At the CHGNet 0.3.0 (machine-learned potential) level, Ba2YTaO6 (P4/mmm) (+2% uniaxial strain along [110]) shows a volume of 15.9 Å^3/atom. At the r2SCAN meta-GGA level, Li2F (P-3m1) shows a volume of 11.8 Å^3/atom. At the DFT (PBE) level, BeZn3Te4 (Cm) shows a volume of 27.7 Å^3/atom. According to SevenNet-l3i5+D3(BJ) (machine-learned potential), Cd5HgZn2Se8 (P3m1) (+1% uniaxial strain along [0001]) has a volume of 27.4 Å^3/atom. According to SevenNet-0+D3(BJ) (machine-learned potential), InAlAsSb (Pmm2) (biaxial ε$_{∥}$ = +1.5%, (100) plane) has a volume of 29.0 Å^3/atom. At the DFT-LDA level, AlB$_{3}$N$_{4}$ (P-4m2) (biaxial ε$_{∥}$ = +1.5%, (110) plane) shows a volume of 6.9 Å^3/atom. At the DFT (PBEsol) level, Ti$_{5}$Ga$_{4}$ (P6$_{3}$/mcm) (biaxial ε$_{∥}$ = -2.4%, (0001) plane) shows a volume of 15.0 Å^3/atom. As measured, unstrained Ti5Ga4 (P63/mcm) has a volume of 16.21 Å³/atom (diffraction). At the DFT (PBE) level, ilmenite TiFeO$_{3}$ shows a volume of 10.5 Å^3/atom. In experiments on it, the volume is 10.53 Å³/atom (diffraction). According to DFT (PBEsol), NbWCN (Pmma) (-4.5% biaxial strain in the (001) plane) has a volume of 9.7 Å^3/atom. At the PET-OMat-S (machine-learned potential) level, GeSiC (Imm2) (biaxial ε$_{∥}$ = +2%, (001) plane) shows a volume of 14.8 Å^3/atom. At the DFT-LDA level, Hf$_{2}$Zr$_{2}$C$_{3}$N (R3m) shows a volume of 12.1 Å^3/atom. According to PET-OMAD-S (machine-learned potential), Sn$_{3}$Si$_{3}$C$_{4}$Ge$_{2}$ (Cm) (biaxial ε$_{∥}$ = +1%, (001) plane) has a volume of 16.3 Å^3/atom. At the DFT (PBE) level, w-BN (biaxial ε$_{∥}$ = -1.5%, (0001) plane) shows a volume of 5.8 Å^3/atom. When unstrained BN (F-43m) is measured, the volume is 5.91 Å³/atom (diffraction). At the DFT-LDA level, wurtzite SiGe (+2.4% strain applied along the [11-20] axis) shows a volume of 20.9 Å^3/atom. At the DFT (PBEsol) level, Rh5B4 (P63/mmc) (at 2 GPa) shows a volume of 10.6 Å^3/atom. In the lab, Rh5B4 (P63/mmc) at ambient pressure shows a volume of 10.72 Å³/atom (diffraction). According to PET-OMat-S (machine-learned potential), Co$_{2}$SiGe (P4/mmm) (+1% strain applied along the [110] axis) has a volume of 11.7 Å^3/atom. At the PET-OMat-S (machine-learned potential) level, PbSn (I-4m2) (at 4 gigapascals) shows a volume of 28.6 Å^3/atom. At the DFT-LDA level, Al$_{6}$PAs$_{3}$Sb$_{2}$ (Pmm2) shows a volume of 24.0 Å^3/atom. According to DFT (PBEsol), Al$_{2}$PSb (P4/mmm) has a volume of 19.8 Å^3/atom. At the PET-OMat-S (machine-learned potential) level, La$_{2}$NiIn$_{5}$Ga$_{5}$ (I-4m2) shows a volume of 23.9 Å^3/atom. At the PBE+D3(BJ) level, AlSb shows a volume of 29.0 Å^3/atom. As measured, it has a volume of 28.86 Å³/atom (diffraction). At the DFT (PBE) level, Cd3B2Pb3C2 (P-6m2) (at 8 GPa) shows a volume of 18.2 Å^3/atom. At the PET-OMat-S (machine-learned potential) level, Ge$_{5}$Si$_{3}$ (P3m1) shows a volume of 22.4 Å^3/atom. According to PBE+D3(BJ), Bi$_{3}$SbTe$_{6}$ (R-3m) has a volume of 33.1 Å^3/atom. At the PET-OMAD-S (machine-learned potential) level, Pt$_{4}$Si$_{3}$Ge (Pm) (biaxial ε$_{∥}$ = -3%, (001) plane) shows a volume of 14.8 Å^3/atom. According to PET-OMat-S (machine-learned potential), Cs2MnFeS4 (Imm2) (remark: not the ground state) has a volume of 29.6 Å^3/atom. At the PBE+SOC level, Al$_{3}$Ni (Pm-3m) shows a volume of 14.2 Å^3/atom. According to CHGNet 0.3.0 (machine-learned potential), W$_{3}$MoGe$_{3}$Si$_{5}$ (Cm) (+1.6% strain applied along the [001] axis) has a volume of 14.6 Å^3/atom. According to r2SCAN meta-GGA, Ti$_{4}$VCN$_{4}$ (Immm) (biaxial ε$_{∥}$ = -0.8%, (001) plane) has a volume of 9.3 Å^3/atom. At the DFT (PBE) level, P$_{2}$Pb$_{2}$O$_{7}$ (Fd-3m) shows a volume of 11.6 Å^3/atom. Experiment gives P2Pb2O7 (P-1) a volume of 13.86 Å³/atom (diffraction). At the DFT (PBEsol) level, WTiSi$_{2}$ (Imm2) (-1% strain applied along the [001] axis) shows a volume of 14.4 Å^3/atom. At the PBE+U level, K$_{2}$NiF$_{5}$ (C2/m) shows a volume of 15.3 Å^3/atom.